Task: estimate the SevenNet-0 (machine-learned potential) result for TiRuO4 in P-421m (remark: without LO-TO splitting).
Answer: top zone-centre optical mode 704 cm^-1

Q: What does PET-OMat-S+D3(BJ) (machine-learned potential) give for Li2TiF6 in P42/mnm?
A: The volume is 10.7 A^3/atom.
As measured, it has a volume of 10.64 Å³/atom (diffraction).